* Mn2AlB2 MAB phase (Cmmm), +1.2% biaxial strain in the (100) plane: DFT-PBEsol lattice parameter a 2.847 Å, b-axis length 11.13 Å, c-axis length 2.831 Å, theoretical density 5.866 g/cm³, ⟨d_NN⟩ 1.996 Å, shortest Al–X distance (X in the first shell) 2.286 Å; vs expt.: Mn2AlB2 (Cmmm): a = 2.923, b = 11.07, c = 2.899 Å (powder X-ray diffraction, on the paper's own axes)
* CoFeSi (P3m1), +1% biaxial strain in the (11-20) plane: DFT-PBEsol lattice parameter a 3.923 Å, c-axis length 4.861 Å, theoretical density 7.390 g/cm³, ⟨d_NN⟩ 2.361 Å, shortest Co–X distance (X in the first shell) 2.338 Å, maximum distance from Co to its first-shell neighbors 2.881 Å
* LaPtPd2Ga2 (Cmmm), -3.6% biaxial strain in the (010) plane: DFT-r2SCAN lattice parameter a 5.428 Å, b-axis length 10.08 Å, c-axis length 3.856 Å, theoretical density 10.80 g/cm³, ⟨d_NN⟩ 2.626 Å, shortest Ga–X distance (X in the first shell) 2.498 Å
* Ge2Te3 (P-31m), +1.5% uniaxial strain along [0001]: r2SCAN+rVV10 lattice parameter a 6.931 Å, c-axis length 7.181 Å, theoretical density 5.871 g/cm³, ⟨d_NN⟩ 2.617 Å, shortest Ge–X distance (X in the first shell) 2.418 Å, maximum distance from Ge to its first-shell neighbors 2.932 Å
* Ni2Co3Rh (Amm2), -1.2% biaxial strain in the (001) plane: DFT-PBEsol lattice parameter a 3.989 Å, b-axis length 7.456 Å, c-axis length 4.390 Å, theoretical density 10.10 g/cm³, ⟨d_NN⟩ 2.452 Å, shortest Ni–X distance (X in the first shell) 2.443 Å
* VTlF8 (Amm2), -1% uniaxial strain along [001]: DFT-HSE06 lattice parameter a 7.024 Å, b-axis length 6.309 Å, c-axis length 6.150 Å, theoretical density 4.963 g/cm³, ⟨d_NN⟩ 1.899 Å, shortest V–X distance (X in the first shell) 1.703 Å
* Zr5TaSi4 (P4/m), +1.2% biaxial strain in the (001) plane: DFT-r2SCAN lattice parameter a 7.059 Å, c-axis length 3.696 Å, theoretical density 6.757 g/cm³, ⟨d_NN⟩ 2.639 Å, shortest Si–X distance (X in the first shell) 2.464 Å, maximum distance from Si to its first-shell neighbors 2.857 Å
* RhFeTi4 (P4/mmm), -1% uniaxial strain along [110]: DFT-r2SCAN lattice parameter a 3.008 Å, c-axis length 9.698 Å, theoretical density 6.630 g/cm³, ⟨d_NN⟩ 2.604 Å, shortest Rh–X distance (X in the first shell) 2.648 Å, maximum distance from Rh to its first-shell neighbors 2.672 Å
* V4ZrS10 (P-3m1), -1% biaxial strain in the (0001) plane: r2SCAN+rVV10 lattice parameter a 3.325 Å, c-axis length 28.71 Å, theoretical density 3.720 g/cm³, ⟨d_NN⟩ 2.398 Å, shortest S–X distance (X in the first shell) 2.372 Å, maximum distance from S to its first-shell neighbors 2.500 Å
* C14H8ClNO2 (P2_12_12_1), at 1.5 GPa: r2SCAN+D3(BJ) lattice parameter a 6.649 Å, b-axis length 6.982 Å, c-axis length 21.15 Å, theoretical density 1.743 g/cm³, ⟨d_NN⟩ 1.183 Å, shortest Cl–X distance (X in the first shell) 1.727 Å; vs expt.: C14H8ClNO2 (P212121): a = 6.819, b = 7.706, c = 21.749 Å (294 K, diffraction, on the paper's own axes)
* ZnCuRuMg (Pmmm), +2.4% biaxial strain in the (001) plane: DFT-r2SCAN lattice parameter a 3.470 Å, b-axis length 4.082 Å, c-axis length 3.975 Å, theoretical density 7.500 g/cm³, ⟨d_NN⟩ 2.638 Å, shortest Zn–X distance (X in the first shell) 2.638 Å
* MnCaSb2 (P4/nmm), -1.5% biaxial strain in the (001) plane: DFT-r2SCAN lattice parameter a 4.271 Å, c-axis length 11.24 Å, theoretical density 5.482 g/cm³, ⟨d_NN⟩ 2.951 Å, shortest Sb–X distance (X in the first shell) 2.745 Å, maximum distance from Sb to its first-shell neighbors 3.294 Å; vs expt.: unstrained MnCaSb2 (SrZnSb2 type, Pnma): density 5.43 g/cm³ (single crystal, X-ray density, X-ray diffraction)
* magnesium tantalate (P4_2/mnm), -1.5% biaxial strain in the (001) plane: DFT-HSE06 lattice parameter a 4.652 Å, c-axis length 9.273 Å, theoretical density 7.980 g/cm³, ⟨d_NN⟩ 1.979 Å, shortest O–X distance (X in the first shell) 1.967 Å, maximum distance from O to its first-shell neighbors 2.100 Å; vs expt.: unstrained MgTa2O6 (trirutile, P42/mnm): a = 4.713, c = 9.187 Å
* Sr2AlNbO6 (Fm-3m), +1.5% biaxial strain in the (111) plane: DFT-HSE06 lattice parameter a 7.828 Å, theoretical density 5.418 g/cm³, ⟨d_NN⟩ 2.098 Å, shortest O–X distance (X in the first shell) 1.932 Å, maximum distance from O to its first-shell neighbors 1.982 Å, lattice strain Δd/d_0 of the (111) planes -0.790 %; vs expt.: unstrained Sr2AlNbO6 (Fm-3m): a = 7.779 Å (295 K, X-ray powder diffraction)
* C7H13Cl2N (P2_12_12_1), at 0.5 GPa: r2SCAN+D3(BJ) lattice parameter a 7.879 Å, b-axis length 9.283 Å, c-axis length 11.13 Å, theoretical density 1.486 g/cm³, ⟨d_NN⟩ 1.154 Å, shortest N–X distance (X in the first shell) 1.060 Å; vs expt.: C7H13Cl2N (P212121): a = 8.312, b = 9.493, c = 11.608 Å (293 K, diffraction, on the paper's own axes)
* enargite-type copper selenophosphate, +3% uniaxial strain along [100]: DFT-r2SCAN lattice parameter a 7.905 Å, b-axis length 6.582 Å, c-axis length 6.347 Å, theoretical density 5.405 g/cm³, ⟨d_NN⟩ 2.319 Å, shortest P–X distance (X in the first shell) 2.262 Å; vs expt.: Cu3PSe4 (Pmn21): a = 7.685, b = 6.656, c = 6.377 Å (on the paper's own axes)